Calculated properties

[GW (G₀W₀@PBE)] rock salt LiH, +1% biaxial strain in the (001) plane: calculated min. direct gap = 4.825 eV
[vdW-DF2] Hf2TiO6 (space group P-3m1, trigonal) (remark: doubtful: it includes the strain energy of another functional's geometry): formation energy = -3.49 eV atom⁻¹
[GGA-PBEsol] ScCu2InO4 (space group P-3m1, trigonal): conduction-band effective mass = 0.48 mₑ
[GGA-PBEsol] ordered Hf0.5Zr0.5Se2, two-dimensional structure, +1.6% biaxial strain in its plane: ionization potential = 5.67 eV
[GGA-PBE] CaSc2Sn2 (space group P4mm, tetragonal): volume per atom = 35.5 Å³/atom
[HSE06@PBE] AgGaCl2Br2 (space group C2/m): calculated min. direct gap = 2.623 eV
[r2SCAN+D3(BJ)] BiSb3SeTe5 (space group Cm, monoclinic), -3% biaxial strain in the (001) plane, other dimensions held: calculated min. direct gap = 0.299 eV
[SevenNet-l3i5 (machine-learned potential)] Na2ZnTe2 (space group P2_1/c, monoclinic): formation energy = -0.76 eV atom⁻¹
[rigid-ion Morse (force field)] ordered Zn2Ge0.5Si0.5O4 (space group I-4, tetragonal): Voigt–Reuss–Hill shear modulus = 41.32 GPa, Hill-averaged Young's modulus = 112.6 GPa, elastic tensor component C11 = 158.1 GPa, elastic tensor component C12 = 109.5 GPa, elastic tensor component C13 = 132.6 GPa, elastic tensor component C33 = 196.3 GPa
[vdW-DF2] rock salt BaSe (space group Fm-3m, cubic), at 1.5 GPa: direction-averaged hole mass mh (harmonic mean) = 0.493 mₑ
[GGA-PBEsol] TiPt2NiSi4 (space group Pm), +1.6% biaxial strain in the (010) plane: volume per atom = 14.6 Å³/atom
[GGA-PBE] SrPbIr2O6 (space group Pmn21): crystal density = 10.13 g cm⁻³, ⟨dNN⟩ = 2.124 angstrom, cell parameter a = 7.935 angstrom, cell parameter along the b axis = 5.701 angstrom, unit-cell edge length c = 5.617 angstrom, average nearest-neighbor distance at the 6-coordinate Ir site = 2.053 angstrom
[HSE] h-ScN (space group P63/mmc): calculated band gap = 1.45 eV [observed: ScN (Fm-3m): band gap 0.9 eV]
[r²SCAN] IrNiCu (space group Fmm2, orthorhombic) (remark: doubtful): net magnetic moment μ = 0.45 μB per atom
[GGA-PBE] LaCuOSe (space group P4/nmm), -1% biaxial strain in the (110) plane (remark: doubtful): out-of-plane strain ε⊥ for the (110) orientation = 0.859 %
[r²SCAN] ScBN2 (space group P3m1, trigonal), at 5 GPa: cell parameter a = 3.039 angstrom, unit-cell edge length c = 4.941 angstrom, crystal density = 3.520 g cm⁻³, ⟨dNN⟩ = 1.679 angstrom, shortest Sc–X distance (X any atom) = 1.964 angstrom
[MACE-MPA-0 (machine-learned potential)] TiCo6Ge3Si3 (space group P3m1, trigonal): Voigt–Reuss–Hill shear modulus = 93.12 GPa, Hill-averaged Young's modulus = 240.4 GPa, elastic tensor component C11 = 293.0 GPa, elastic tensor component C12 = 116.1 GPa, elastic tensor component C13 = 122.3 GPa, elastic tensor component C33 = 450.0 GPa
[GGA-PBEsol] HgNb2 (space group P6_3/mmc, hexagonal), on the lattice of MgNb2: N(E) within ~0.2 eV of EF = 0.566 states/eV per atom
[r²SCAN] B1 SrS, +3.6% biaxial strain in the (110) plane: volume per atom = 29.0 Å³/atom [observed: unstrained SrS (Fm-3m): volume 27.14 Å³/atom (diffraction)]
[r²SCAN] TiSi2O6 (space group C2, monoclinic) (remark: doubtful: it includes the strain energy of another functional's geometry): formation energy = -3.09 eV atom⁻¹
[GGA-PBE] ordered ZnS0.75Se0.25 (space group P3m1, trigonal), +2% biaxial strain in the (0001) plane: out-of-plane strain ε⊥ for the (0001) orientation = -1.154 %
[PET-MAD-S 1.6 (machine-learned potential)] YScAl2N4 (space group Cmmm, orthorhombic), at 16 GPa: volume per atom = 10.3 Å³/atom
[GGA-PBEsol] Ba4P2FCl (space group C2/m, monoclinic): cell parameter a = 14.36 angstrom, cell parameter along the b axis = 4.541 angstrom, unit-cell edge length c = 7.886 angstrom, crystal density = 4.373 g cm⁻³, ⟨dNN⟩ = 3.137 angstrom, lattice angle β of the conventional cell = 100.5 °
[GGA-PBE] Fe3Cu3Sb2 (space group P-4m2, tetragonal): N(E) within ~0.2 eV of EF = 0.756 states/eV per atom, spin polarisation in the vicinity of the Fermi level = -50.73 %, maximum atom-resolved spin moment = 2.469 μB
[PW91] CrFeSeTe (space group P3m1, trigonal) (remark: doubtful: it includes the strain energy of another functional's geometry): formation energy = -0.04 eV atom⁻¹
[PET-OMat-S (machine-learned potential)] HfW2Ge3Si3 (space group I4mm): lowest zone-center optical phonon frequency (negative if imaginary) = 85.82 cm^-1
[LAK] SnGe (space group Pmma), +1.6% uniaxial strain along [100], other dimensions held (remark: doubtful): N(E) within ~0.2 eV of EF = 0.066 states/eV per atom
[GGA-PBE] Mn2MgF6 (space group P-3m1, trigonal) (remark: not the ground state): conduction-band effective mass = 0.48 mₑ
[RPBE] ordered In0.4Al0.6P0.4As0.6 (space group R3m, rhombohedral), -1% biaxial strain in the (11-20) plane: conduction-band effective mass = 0.09 mₑ
[PBEsol+D3(BJ)] MgAg2Al (space group Fm-3m, cubic): volume per atom = 15.9 Å³/atom
[rSCAN] TiHf2NbO8 (space group Cmm2): N(E) within ~0.4 eV of EF = 0.262 states/eV per atom, spin polarisation in the vicinity of the Fermi level = 76.22 %, maximum atom-resolved spin moment = 0.599 μB
[r²SCAN] Ba2SrTi3O9 (space group Cmmm, orthorhombic), at 5 GPa: volume per atom = 12.2 Å³/atom